Calculations on a (11-20) slab of BaSnF6 (space group R-3) (7.6-Å-thick slab) with DFT-PBE yield a surface energy per unit area of 0.14 J m⁻².

With DFT-PBEsol, we obtain for a (110) slab of NaCl (15.8-Å-thick slab) a surface energy per unit area of 0.35 J m⁻². As measured, NaCl (Fm-3m) has a surface energy of 0.3 J/m² (single crystal).

Calculations on a (100) slab of AgAl4 (space group C2/m) (8.2-Å-thick slab) with DFT-PBEsol yield a surface energy per unit area of 1.01 J m⁻².

Calculations on a (001) slab of Nb (11.4-Å-thick slab) with CHGNet 0.3.0 (machine-learned potential) yield a surface energy per unit area of 1.95 J m⁻². In experiments on Nb (Im-3m), the mean surface energy is 2.1 J/m² (high temperature, near melting point).

Calculations on a (11-20) slab of In2PSb (space group P3m1) (8.9-Å-thick slab) with PET-OMat-S (machine-learned potential) yield a surface energy per unit area of 0.30 J m⁻².

With PBE+D4, we obtain for the (110) surface of AlN (space group Fm-3m) (4.3 Å film) (remark: doubtful: it includes the strain energy of another functional's geometry) a surface energy per unit area of 4.09 J m⁻².

Calculations on a (001) slab of Pt (5.9-Å-thick slab) with PET-OMAD-S (machine-learned potential) yield a surface energy per unit area of 2.06 J m⁻². In experiments on Pt (Fm-3m), the mean surface energy is 2.49 J/m² (by extrapolating the liquid's surface tension to 0 K).

With DFT-PBEsol, we obtain for the (11-20) surface of delta-WN (space group P-6m2) (11.4 Å film) a surface energy per unit area of 2.06 J m⁻².

Calculations on the (001) surface of YP (space group Fm-3m) (8.4 Å film) with DFT (LDA) yield a surface energy per unit area of 0.94 J m⁻².

With DFT-PBE, we obtain for the (11-20) surface of NbSiC2 (space group R3m) (9.6 Å film) a surface energy per unit area of 1.66 J m⁻².

Calculations on a (010) slab of MgZnO2 (space group Cm) (8.2-Å-thick slab) with rigid-ion Morse (force field) yield a surface energy per unit area of 1.27 J m⁻².

Calculations on a (100) slab of HfZrTi2N2 (space group Cmmm) (10.4-Å-thick slab) with optB88-vdW (remark: doubtful: it includes the strain energy of another functional's geometry) yield a surface energy per unit area of 2.22 J m⁻².